Calculated properties

Calculations on orthorhombic Y7TaIr6Au2 (Imm2) (far pair) with r²SCAN+SOC (remark: doubtful: it includes the strain energy of another functional's geometry) yield an interaction energy of the pair (negative for attraction) of -0.420 eV.

With DFT-PBEsol, we obtain for a neutral V_Sn center in tetragonal MgCu2SnTe4 (P-42m) (32-atom cell) a density of states within about 0.4 eV of the Fermi level of 0.517 states/eV per atom.

Calculations on a Si_Ge center in tetragonal germanium disulfide (P42/nmc) (1 in 8) with r²SCAN+D3(BJ) yield a substitution energy of -1.0 eV.

With MACE-MPA-0 (machine-learned potential), we obtain for Mg5Au4Ge (P4/mmm) an energy of formation of -0.5 eV/atom.

Calculations on Sc5In3C4S4 (Cm) with DFT-r2SCAN yield an energy of formation of -0.9 eV/atom.

With DFT-r2SCAN, we obtain for orthorhombic Hf4InAlN2 (Amm2) a lattice constant a of 14.49 Å, a lattice constant b of 3.203 Å, a lattice constant c of 5.546 Å, a density of 11.40 g/cm³, a mean distance to the nearest neighbour of 2.425 Å and a mean distance from In to its 12 nearest neighbours of 3.139 Å.

Calculations on triclinic magnesium tetraphosphide (P-1) with DSH yield a calculated widest gap near the Fermi level of 1.253 eV and a calculated gap between filled and empty levels of 1.253 eV.

Calculations on the (001) orthorhombic GdLuO3 surface (Pnma) (8.4 Å film) with DFT-PBEsol yield a mean distance to the nearest neighbour of 2.178 Å, a distance between the film's outermost nuclei of 7.121 Å and a shortest distance between two atoms of 2.116 Å.

Calculations on monoclinic Sn2Ge4Te3S3 (Pm) with TM yield a calculated band gap of 0.3 eV.

Calculations on an ultrathin sheet of trigonal HfSn2Se6 (P-31m) (1 layer) with rev-vdW-DF2 yield an ionization energy of 6.2 eV.

Calculations on a neutral V_Ru center (site 2 of 8) in orthorhombic W3MoRu12 (Pmm2) (32-atom cell) with DFT-HSE06 yield a density of states within about 0.4 eV of the Fermi level of 0.765 states/eV per atom.

With r²SCAN+rVV10, we obtain for orthorhombic CoCuInBi (Pmn21) a density of states within about 0.4 eV of the Fermi level of 0.590 states/eV per atom.

With DFT-PBEsol, we obtain for orthorhombic ScCo2Mg (Cmcm) a transverse speed of sound in a polycrystal of 3.276 km/s and an elastic Debye temperature of 452.8 K.

Calculations on an As_Te center in tetragonal CuZn2GaTe4 (I-42m) (1 in 20) with DFT-HSE06 yield a calculated widest gap near the Fermi level of 1.586 eV and a calculated gap between filled and empty levels of 0.000 eV.

Calculations on the (11-20) trigonal Sr2Ni3 surface (P-3m1) (8.1 Å film) with DFT-PBEsol yield a surface energy of 1.0 J/m2.

Calculations on an In_Y center in AlB2-type yttrium diboride (1 in 8) with rMS-RPBEl yield a density of states within about 0.4 eV of the Fermi level of 0.295 states/eV per atom.

With r²SCAN+rVV10, we obtain for cubic Zr3Al2O (P4132) a density of states within about 0.4 eV of the Fermi level of 0.467 states/eV per atom.

Calculations on a neutral V_Ga center in hexagonal Hf6PdGa2 (P-62m) (27-atom cell, from the pure elements) with DFT-PBEsol yield a defect formation energy of 3.3 eV.

Experiment gives InGa4N5 (alloy, P63mc) a band gap of 2.66 eV (film, 45 nm, band-edge photoluminescence peak). With DD-RSH-CAM, we obtain for a P_N center (next to 2 Ga and 2 In) in orthorhombic InGa4N5 (Imm2) (1 in 15) a calculated widest gap near the Fermi level of 1.786 eV and a calculated gap between filled and empty levels of 1.786 eV.

With DFT (LDA), we obtain for SrRu2IrGa4 (R-3m) a density of states within about 0.4 eV of the Fermi level of 0.532 states/eV per atom.

Calculations on the (11-20) trigonal Nb2WMoC4 surface (P3m1) (5.9 Å film) with DFT-PBEsol yield a work function of 4.1 eV.

Calculations on orthorhombic K2Ni3Se4 (Fddd) with PET-OMat-S (machine-learned potential) yield a volume of 24 Å³/atom.

Calculations on the (110) surface of HfNbMn2 (P4/mmm) (4.3 Å film) with DFT (LDA) yield a work function of 4.4 eV.

Calculations on a Hf_La center in rhombohedral Rb3LaCl6 (R-3) (1 in 4) with r²SCAN+D3(BJ) yield a net spin moment of the cell of 1 μB and a largest spin moment on one atom of 0.561 μB.